DFT (PBEsol) gives orthorhombic ZrTiSi4 [F222] a cell volume per atom of 15.1 Å³/atom.
DFT (PBEsol) predicts that rhombohedral Al5PAs4 [R3m] (remark: without LO-TO splitting) has a highest optical phonon frequency at Γ of 434 1/cm.
r2SCAN meta-GGA predicts that NiAs-type BaO [P63/mmc] (+1% biaxial strain in the (0001) plane, other dimensions held) has an ε(0) of 25.7. Experiment gives unstrained BaO (Fm-3m) a static permittivity of 34 (at 248 and 333 K, 600 MHz).
PET-OMat-S (machine-learned potential) predicts that monoclinic Ni4SiGe3 [Pm] (applied [001]–[100] shear of +2.4%) has a strain energy Es of 2.426 meV atom⁻¹ and a σ_shear of 2.459 GPa.
DFT (PBEsol) predicts that a 2D slab of CuNiO4 has a work function φ of 7.56 eV.
DFT (PBEsol) gives wurtzite aluminum arsenide [P63mc] (-2.4% uniaxial strain parallel to [11-20]) a cell volume per atom of 22.6 Å³/atom. When unstrained AlAs (F-43m) is measured, the volume is 22.67 Å³/atom (diffraction).
SCAN gives rhombohedral SiSn [R3m] (-2% (0001) biaxial strain) a hole effective mass mh* harmonically averaged over directions of 0.143 mₑ.
PET-OMAD-S (machine-learned potential) predicts that orthorhombic phosphorus pentaselenide (P2Se5) [Fdd2] (+2.4% (100) biaxial strain) has a cell volume per atom of 28.9 Å³/atom. Experiment gives unstrained P2Se5 (P21/c) a volume of 26.97 Å³/atom (295 K, diffraction).